SnNi3N (Pm-3m, #221), (111) biaxial strain, ε = +3% by optB88-vdW (remark: without LO-TO splitting) -> highest zone-center phonon frequency 449 cm⁻¹
Ag2MgBaSi (I-4m2, #119) by DFT-HSE06 (remark: without LO-TO splitting) -> highest zone-center phonon frequency 217 cm⁻¹
Sn3GeS2Se6 (P3m1), -1.6% biaxial strain in the (0001) plane by r2SCAN+D3(BJ) (remark: without LO-TO splitting) -> highest zone-center phonon frequency 344 cm⁻¹
In4GaP3Sb2 (Imm2) by PET-OMat-S (machine-learned potential) (remark: without LO-TO splitting) -> highest zone-center phonon frequency 295 cm⁻¹
Na2KP (Pmmn, #59) by WC (remark: without LO-TO splitting) -> highest zone-center phonon frequency 232 cm⁻¹
1T-tin disulfide by PET-MAD-S 1.6+D3(BJ) (machine-learned potential) (remark: without LO-TO splitting) -> highest zone-center phonon frequency 354 cm⁻¹ [observed: highest zone-centre phonon 339 cm⁻¹ (single crystal, room-temperature far-infrared reflectivity)]
LaOF (lanthanum oxyfluoride) (P4/nmm, #129) by DFT-r2SCAN (remark: without LO-TO splitting) -> highest zone-center phonon frequency 497 cm⁻¹
TaV2Si6 (C222) by DFT-r2SCAN (remark: without LO-TO splitting) -> highest zone-center phonon frequency 442 cm⁻¹
D019 Fe3Ga (P63/mmc), -0.8% biaxial strain in the (10-10) plane by DFT-PBEsol (remark: without LO-TO splitting) -> highest zone-center phonon frequency 316 cm⁻¹
P3O4Br (P4/mmm) by MACE-MPA-0 (machine-learned potential) (remark: without LO-TO splitting) -> highest zone-center phonon frequency 420 cm⁻¹
K4ZnSb2 (R-3m), +2% biaxial strain in the (10-10) plane by vdW-DF2 (remark: without LO-TO splitting) -> highest zone-center phonon frequency 232 cm⁻¹
Mg2BaH6 (P4/mmm, #123) by PBE0 (remark: without LO-TO splitting) -> highest zone-center phonon frequency 1802 cm⁻¹
CaZrNb2B8 (Immm) by DFT-r2SCAN (remark: without LO-TO splitting) -> highest zone-center phonon frequency 790 cm⁻¹
ordered WGe0.25Si1.75 (P4mm, #99) by MACE-MPA-0 (machine-learned potential) (remark: without LO-TO splitting) -> highest zone-center phonon frequency 406 cm⁻¹
CaSnCl4 (C2/m) by DFT (LDA) (remark: without LO-TO splitting) -> highest zone-center phonon frequency 259 cm⁻¹
IrTaCa (P4/nmm, #129) by PET-OMat-S (machine-learned potential) (remark: without LO-TO splitting) -> highest zone-center phonon frequency 199 cm⁻¹
GaAl2MoSc2 (C2/m, #12), +5.4% shear, axes [010] and [100] by DFT-r2SCAN (remark: without LO-TO splitting) -> highest zone-center phonon frequency 434 cm⁻¹
BaCa3Zn4Ge4 (C2/m), -1.6% uniaxial strain along [001] by DFT-PBEsol (remark: without LO-TO splitting) -> highest zone-center phonon frequency 245 cm⁻¹
TlTeH (P-1, #2), (100) biaxial strain, ε = +1.6% by rVV10 (remark: doubtful; without LO-TO splitting) -> highest zone-center phonon frequency 4201 cm⁻¹
Cd2Pb4S3Se3 (C2/m, #12) by MACE-MPA-0 (machine-learned potential) (remark: without LO-TO splitting) -> highest zone-center phonon frequency 210 cm⁻¹
Ni2CoFe (P4/mmm, #123) by MACE-MPA-0 (machine-learned potential) (remark: without LO-TO splitting) -> highest zone-center phonon frequency 260 cm⁻¹
Zn3Cd2MgS6 (Cm, #8) by DFT-PBEsol (remark: without LO-TO splitting) -> highest zone-center phonon frequency 373 cm⁻¹
chalcopyrite-type zinc germanium phosphide by DFT-PBEsol (remark: without LO-TO splitting) -> highest zone-center phonon frequency 388 cm⁻¹ [observed: highest zone-centre phonon 399 cm⁻¹ (optical phonon spectroscopy)]
ScLuB2O6 (R-3, #148), +1% axial strain in the [0001] direction by DFT-r2SCAN (remark: without LO-TO splitting) -> highest zone-center phonon frequency 1242 cm⁻¹
RhFr2F5 (P4/mmm, #123), (001) plane strained biaxially by -3%, remaining dimensions unchanged by DFT-PBEsol (remark: without LO-TO splitting) -> highest zone-center phonon frequency 507 cm⁻¹
RaMgPH (P3m1), -0.5% biaxial strain in the (0001) plane by PET-MAD-S 1.6+D3(BJ) (machine-learned potential) (remark: without LO-TO splitting) -> highest zone-center phonon frequency 1065 cm⁻¹
rocksalt zinc oxide by DFT-PBEsol (remark: without LO-TO splitting) -> highest zone-center phonon frequency 236 cm⁻¹ [observed: ZnO (P63mc): highest zone-centre phonon 552 cm⁻¹ (the silent B1 mode, at 10 K, by inelastic neutron scattering, on a single crystal)]
SrV2O6 (strontium metavanadate) (C2/m, #12), at 2 GPa by DFT-r2SCAN (remark: without LO-TO splitting) -> highest zone-center phonon frequency 926 cm⁻¹
AlZr2 (I4/mcm, #140) by DFT-PBEsol (remark: without LO-TO splitting) -> highest zone-center phonon frequency 383 cm⁻¹
Ca4Bi2O (I4/mmm) by DFT-r2SCAN (remark: without LO-TO splitting) -> highest zone-center phonon frequency 317 cm⁻¹
hexagonal Pd2Ge by PET-OMat-S (machine-learned potential) (remark: without LO-TO splitting) -> highest zone-center phonon frequency 223 cm⁻¹
ZnHg2SeTe2 (Imm2, #44), -3.6% axial strain along [100] at fixed cross-section by SOGGA11 (remark: without LO-TO splitting) -> highest zone-center phonon frequency 179 cm⁻¹